AgCuSnTe3 (P21/m), +1.6% uniaxial strain along [100] by SevenNet-l3i5 (machine-learned potential) -> volume per atom 27.3 Å³/atom
Ca₃SiO (Pnma, no. 62) by GW (G₀W₀@HSE06) -> computed bandgap 0.98 eV [measured: band gap = 0.87 eV (powder, diffuse reflectance)]